With r²SCAN+D3(BJ), we obtain for V4TeSe (Imma, No. 74) a cell volume per atom of 17 Å3/atom.

Calculations on NbHfCo4Si4 (Cmmm, No. 65) (uniaxial [100] strain of +0.8%) with GGA-PBEsol yield a cell volume per atom of 13 Å3/atom.

Calculations on Al2In2Sc3N7 (R-3m, No. 166) (biaxial ε_∥ = -2%, (0001) plane) with HSE yield a cell volume per atom of 10 Å3/atom.

With SevenNet-l3i5 (machine-learned potential), we obtain for cobalt disilicide (CoSi2) (I4/mcm, No. 140) a cell volume per atom of 12 Å3/atom. In experiments on CoSi2 (Fm-3m), the volume is 12.87 Å³/atom (diffraction).

With BEEF-vdW, we obtain for MgSbO2F (P21/m, No. 11) (uniaxial [001] strain of +2%) a cell volume per atom of 14 Å3/atom.

With GGA-PBEsol, we obtain for CsK3Zn2Se4 (Cm) a cell volume per atom of 30 Å3/atom.

Calculations on SrCd2N2 (P-3m1) with rev-vdW-DF2 yield a cell volume per atom of 17 Å3/atom.

Calculations on BiTiS2 (P-6m2, No. 187) with GGA-PBEsol yield a cell volume per atom of 21 Å3/atom.